DFT results

Crystal, Space group, Case, Functional, Remark, Result, experimental value
Pb₄SnSe₂Te₃, Imm2, (010) in-plane biaxial strain of +4.5%, WC, -, hole effective mass mh* harmonically averaged over directions 0.194 m₀, -
Na₃VTe₄, R3m, pressure: 4.5 GPa, BEEF-vdW, -, mean atomic volume 26.8 Å³/atom, -
Y₂O₂Te, I4/mmm, (110) in-plane biaxial strain of +1%, r2SCAN meta-GGA, -, calculated energy gap 1.42 eV, -
Mo6C5, C2/m, -, DFT (PBEsol), -, theoretical density 8.691 g/cm³; mean nearest-neighbor separation 2.074 Å; unit-cell edge length a 5.304 Å; unit cell dimension b 9.221 Å; unit cell dimension c 5.274 Å; β angle of the conventional unit cell 109.7 deg, -
C₇H₇NO₂Te₄, P2₁/c, -, HSE06+D3, -, calculated energy gap 1.24 eV, -
Xe, P6₃/mmc, -, GLLB-SC, -, electron band mass 0.48 m₀, -
ordered K₀.₅Li₀.₅Sn₂Cl₅, I422, pressure: 4.5 GPa, r2SCAN meta-GGA, -, mean atomic volume 22.8 Å³/atom, -
FeCoSe, P3̄m1, -, DFT-LDA, -, DOS near EF (about ±0.2 eV) 0.794 states/eV per atom; spin polarization near the Fermi level -20.52 %; maximum spin magnetic moment on a single atom 2.130 Bohr magnetons, -
HfCuGa2, Cmcm, at 2 GPa, HSE06 hybrid DFT, -, DOS near EF (about ±0.2 eV) 0.353 states/eV per atom, -
LaMnNP, P4/nmm, ↑↓↑↓ spin stacking of (001) planes, DFT (PBEsol), -, net magnetization 0.00 μB per atom, -
Sc₃GeN₂, P6₃/mmc, pressure: 3 GPa, DFT (PBEsol), -, calculated energy gap 0.00 eV, -
Fe₂Co₂Pd₃, R3m, "(0001) in-plane biaxial strain of +2.4%, no out-of-plane cell relaxation", DFT (PBEsol), -, mean nearest-neighbor separation 2.495 Å; min. Pd–1NN distance 2.619 Å; longest Pd–neighbour distance in the first coordination sphere 2.843 Å, -
Hf₄PtGa, I422, -, DFT-LDA, -, DOS near EF (about ±0.2 eV) 1.026 states/eV per atom, -
UAl₃, Pm3̄m, [001] axis strained uniaxially by +1.5%, HSE06 hybrid DFT, not the ground state; doubtful; without LO-TO splitting, maximum zone-center phonon frequency (no LO-TO splitting) 265 cm-1, -
Cu₂MgCl₄, Aem2, pressure: 0.5 GPa, GFN1-xTB (tight binding), -, mean atomic volume 22.3 Å³/atom, -
HfWTi₂Si₄, Pmm2, -, HSE06 hybrid DFT, -, DOS near EF (about ±0.2 eV) 0.350 states/eV per atom, -
ZrAl3-type Pd₃In, I4/mmm, -, TM, -, DOS near EF (about ±0.2 eV) 0.463 states/eV per atom, -
PbCaZnS₃, Cmcm, -, DFT (PBEsol), -, E_form -1.11 eV per atom, -
Fe₃Sn₂, R3̄m, pressure: 1.5 GPa, mBEEF, -, net magnetization 1.35 μB per atom, "Fe3Sn2 (R-3m) at ambient pressure: net moment 1.18 μB/atom (roughly, at 5 K)"
NbCr₃Al₂C₂, P3m1, -, r2SCAN meta-GGA, -, E_form -0.17 eV per atom, -
Ba₂RuNbO₆, P4/mmm, "P4/mmm-type order, 33% pairs of dissimilar atoms", r2SCAN meta-GGA, -, mean atomic volume 13.4 Å³/atom, -
TaSe₂, R3̄m, -, SevenNet-l3i5 (machine-learned potential), doubtful: it includes the strain energy of another functional's geometry, E_form -0.78 eV per atom, -
LuAgMo₂O₈, P3̄m1, -, OFR2, -, calculated energy gap 3.44 eV, "LuAgMo2O8 (scheelite-type, I41/a): band gap 3.08 eV"
SrAs, C2/m, -, r2SCAN meta-GGA, "doubtful: the average over energy may be far from the value at the Fermi level itself, and can even change the other way", DOS near EF (about ±0.2 eV) 0.551 states/eV per atom, -